Simulation summary

crystal & space group & experiment & functional & remark & result \\
\hline
zincblende HgTe & - & HgTe (zinc blende, F-43m): highest zone-centre phonon = 116 cm⁻¹ (film, 1.5 K, resonant Raman scattering) & r2SCAN meta-GGA & without LO-TO splitting & highest Γ-point phonon frequency 101 1/cm \\
CuSnGe2O6 & R3 & - & rVV10 & - & volume 12.1 Å3/atom \\